DFT results

gray As by rev-vdW-DF2 → volume 21.9 Å³/atom; vs measured: volume = 21.52 Å³/atom (299 K, diffraction)